First-principles data

| compound | symmetry | case | measured | functional | remark | result |
|---|---|---|---|---|---|---|
| CuAu-type InCuS2 | - | biaxial ε∥ = +1%, (001) plane | unstrained InCuS2 (chalcopyrite, I-42d): band gap = 1.53 eV (single crystal, 300 K, spectroscopic ellipsometry) | HISS | - | theoretical smallest direct gap 1.733 eV; strain energy per atom 1.150 meV per atom; mean in-plane stress σ∥ (positive = tensile) 0.863 GPa |
| InPS4 | I-4 | uniaxially strained by +1% along [001] | unstrained InPS4 (I-4): band gap = 3.44 eV | GLLB-SC | - | theoretical smallest direct gap 4.204 eV |
| Ge3Si2C | I-4m2 | biaxial ε∥ = -0.5%, (001) plane | - | LAK | doubtful: the gap is so narrow that the bands may be crossed or inverted | theoretical smallest direct gap 0.090 eV |
| SiC | Imm2 | +2.25% (010) biaxial strain, out-of-plane dimension fixed | unstrained SiC (3C, F-43m): smallest direct gap = 6.0 eV (298 K) | DFT-HSE06 | - | theoretical smallest direct gap 2.568 eV |
| Al2BPAs2 | P3m1 | at 3 GPa | - | rev-vdW-DF2 | - | theoretical smallest direct gap 0.512 eV |
| CaSnO3 | C2/m | - | - | evGW0@r2SCAN | - | theoretical smallest direct gap 4.557 eV |
| Al3GaPAs3 | Cm | biaxial ε∥ = -0.5%, (010) plane | - | r2SCAN0 | - | theoretical smallest direct gap 3.358 eV |
| CaAl2Te4 | P4/nbm | -0.5% biaxial strain in the (001) plane | - | DFT-HSE06 | - | theoretical smallest direct gap 2.098 eV |
| Sn3PbTe3Se | Amm2 | - | - | DFT-HSE06 | - | theoretical smallest direct gap 0.162 eV |
| rock salt KF | - | biaxial ε∥ = +1.6%, (111) plane | unstrained KF (Fm-3m): band gap = 10.5 eV | DD-RSH-CAM | - | theoretical smallest direct gap 12.40 eV |
| ZrBi2SrO6 | R3 | at 2 gigapascals | - | HSE12s | - | theoretical smallest direct gap 4.350 eV |
| ZnCd3O4 | P-43m | biaxial ε∥ = +0.5%, (110) plane | unstrained ZnCd3O4 (alloy, Fm-3m): optical gap = 2.8 eV | DFT-HSE06 | - | theoretical smallest direct gap 1.210 eV; strain energy per atom 0.356 meV per atom; mean in-plane stress σ∥ (positive = tensile) 0.757 GPa |